HSE06 hybrid DFT predicts that trigonal ZnLiCsF6 [P-31c] (at the lattice parameters of CsLiHgF6) has a calculated bandgap energy of 0.0 eV. HSE06 hybrid DFT gives rhombohedral Ga5In2P6Sb [R3m] ((0001) in-plane biaxial strain of +0.75%) a calculated bandgap energy of 0.7 eV. HSE03 predicts that orthorhombic RhCo5Mo2 [Amm2] ((010) in-plane biaxial strain of +1%) has a calculated bandgap energy of 0.0 eV. M06-HF predicts that BaCu2Se2 [Pnma] (-1.2% biaxial strain in the (001) plane) has a calculated bandgap energy of 6.9 eV. As measured, unstrained BaCu2Se2 (Pnma) has a band gap of 1.63 eV (diffuse reflectance). DFT (PBEsol) predicts that orthorhombic Zr2Si [Pnma] has a calculated bandgap energy of 0.0 eV. In the lab, Zr2Si (tetragonal, I4/mcm) shows a band gap of 0 eV (metallic, no gap). DFT (PBEsol) gives rhombohedral Hg5SSeTe3 [R3m] ((0001) in-plane biaxial strain of +1.6%, no out-of-plane cell relaxation) a calculated bandgap energy of 0.0 eV. DFT (PBEsol) predicts that trigonal IrAgS2 [P-3m1] has a calculated bandgap energy of 0.3 eV. HSE06 hybrid DFT predicts that rhombohedral Ni9Y2Mg [R3m] has a calculated bandgap energy of 0.0 eV. PBEsol+D3(BJ) predicts that hexagonal AsS [P63mc] has a calculated bandgap energy of 0.0 eV. Experimentally, AsS (realgar, P21/c) has a band gap of 2.5 eV. v2-sregTM gives hexagonal Sn3WS4Te4 [P-6m2] (at the lattice parameters of WMo3S4Te4) a calculated bandgap energy of 0.0 eV. rev-vdW-DF2 predicts that orthorhombic OF2 [Pnma] (under 4 GPa pressure) has a calculated bandgap energy of 1.9 eV. HSE06 hybrid DFT predicts that CuPS3 [P42/mnm] (at 2 GPa) has a calculated bandgap energy of 2.3 eV. As measured, CuPS3 (P42/mnm) at ambient pressure has a band gap of 2.2 eV (298 K, UV-vis diffuse reflectance). DFT-LDA gives Pt2Ni3AgAl6 [Amm2] a calculated bandgap energy of 0.0 eV. r2SCAN meta-GGA predicts that hexagonal Ga4Hf5 [P63/mcm] has a calculated bandgap energy of 0.0 eV. HSE06 hybrid DFT predicts that a nanosheet of USbAsO6 (+3% in-plane biaxial strain) has a calculated bandgap energy of 3.7 eV. r2SCAN meta-GGA predicts that LiHg2InSe2S2 [P-4] (-1% biaxial strain in the (001) plane) has a calculated bandgap energy of 1.0 eV. r2SCAN50 gives rhombohedral Zr3PtS6Se2 [R-3m] (-1.6% [0001] uniaxial strain) a calculated bandgap energy of 3.2 eV. HSE06+D3(BJ) gives orthorhombic AlGaSe3 [Cmc21] a calculated bandgap energy of 1.8 eV. HSE06 hybrid DFT predicts that orthorhombic Ag2S [Cmcm] (remark: doubtful: it relaxed to a cell whose proportions differ from the given one's by over 8%) has a calculated bandgap energy of 1.9 eV. Experimentally, Ag2S (α) has a band gap of 0.9 eV (bulk, approximate). r2SCANh predicts that rhombohedral C6F15P [R-3] (under 3 GPa pressure) has a calculated bandgap energy of 6.0 eV. SCAN predicts that FePt6Ag [P4/mmm] has a calculated bandgap energy of 0.0 eV. HSE06 hybrid DFT gives tetragonal Ag3Ba2YO6 [P4/mmm] (under 8 GPa pressure) a calculated bandgap energy of 0.0 eV. HSE06+D3 predicts that HP1-SiS2 [P21/c] (+3.6% shear strain between [010] and [100]) has a calculated bandgap energy of 4.3 eV. OFR2 predicts that 2H-TaS2 [P63/mmc] (+1.2% uniaxial strain along [1-100]) has a calculated bandgap energy of 0.0 eV. DFT (PBEsol) predicts that CaMn2As2 [P-3m1] (remark: not the ground state) has a calculated bandgap energy of 0.0 eV. HSE06 hybrid DFT predicts that tetragonal Co5Al4 [I4/mmm] (at the lattice parameters of Fe4Co5) has a calculated bandgap energy of 0.0 eV. r2SCAN meta-GGA gives monoclinic Sn2SiGe2 [Cm] a calculated bandgap energy of 0.0 eV. HSE06 hybrid DFT gives RuIn3 [P42/mnm] (+3% biaxial strain in the (110) plane) a calculated bandgap energy of 0.4 eV. evGW0@PBEsol gives hexagonal PbRbP [P63mc] a calculated bandgap energy of 0.7 eV. DFT-LDA predicts that alpha-GeSe [Pnma] (-1.5% biaxial strain in the (001) plane) has a calculated bandgap energy of 0.7 eV. Experimentally, unstrained GeSe (orthorhombic, Pnma) has a band gap of 1.16 eV. DFT (PBEsol) gives tetragonal CuPt4Ba2Ge3 [P-4m2] a calculated bandgap energy of 0.0 eV. HSE06 hybrid DFT gives tetragonal IrMn4Ta5 [P4/mmm] (+2.4% [110] uniaxial strain) a calculated bandgap energy of 0.0 eV.